Simulation summary

AuNCO (Cmcm) by r²SCAN+rVV10 → formation enthalpy 0.39 eV per atom
Sc2CrNi9 (P4/mmm), uniaxial strain ∥ [001]: +1% by DFT (PBEsol) → cell volume per atom 11.7 Å3/atom
Cs2RbKCd4Sb4 (C2/m), external pressure of 6 GPa by DFT (r2SCAN) (remark: doubtful: the cell's symmetry or starting geometry may have kept it from a lower structure) → cell volume per atom 29.4 Å3/atom
Ga2P2SnO8 (P-3) by r²SCAN+rVV10 → calculated band-gap energy 3.65 eV
MnFe5Pt6 (Cmmm) by DFT (r2SCAN) (remark: not the ground state) → cell volume per atom 14.1 Å3/atom
AgAu3Al4O8 (R-3m) by hybrid DFT (HSE06) → calculated direct gap E_g,dir 1.984 eV, directionally averaged hole effective mass (harmonic mean) 0.366 m_0, arithmetic mean of the Voigt and Reuss shear moduli 77.71 GPa, E_Hill 204.6 GPa, elastic modulus C11 319.6 GPa, elastic modulus C12 96.61 GPa
MnFeCo2Si2 (Pmc2_1) by DFT (PBEsol) → near-Fermi-level density of states (DOS, window half-width ≈ 0.4 eV) 0.815 states/eV per atom, degree of spin polarisation around E_F -26.47 %, maximum local spin moment 2.682 μB
C3I3Sb3 (R-3c), external pressure of 3 GPa by rVV10 → m_e* 0.51 m_0
Hf2Ni2Au (P4/mbm), -3% biaxial (100) strain at constant perpendicular cell length by DFT (r2SCAN) (remark: doubtful) → energy relative to the unstrained structure 38.06 meV per atom
MoCd12 (Im-3) by MACE-MPA-0 (machine-learned potential) → cell volume per atom 22.3 Å3/atom
Y2RePt3Si4 (P-4m2) by SevenNet-0 (machine-learned potential) → arithmetic mean of the Voigt and Reuss shear moduli 30.77 GPa, E_Hill 86.90 GPa, elastic modulus C11 191.5 GPa, elastic modulus C12 139.8 GPa, elastic modulus C13 150.8 GPa, elastic modulus C33 224.0 GPa
Ag6GeSO8 (I41/amd), +1% biaxial strain in the (001) plane by DFT (r2SCAN) → cell length a 7.049 Å, c 18.05 Å, density 6.516 g/cm^3, avg. NN distance r_NN 1.862 Å, shortest center-to-vertex distance in the Ge coordination polyhedron 1.768 Å, maximum distance from Ge to its first-shell neighbors 1.768 Å [experimental value: unstrained Ag6GeSO8 (I41/amd): a = 7.149, c = 18.063 Å (diffraction)]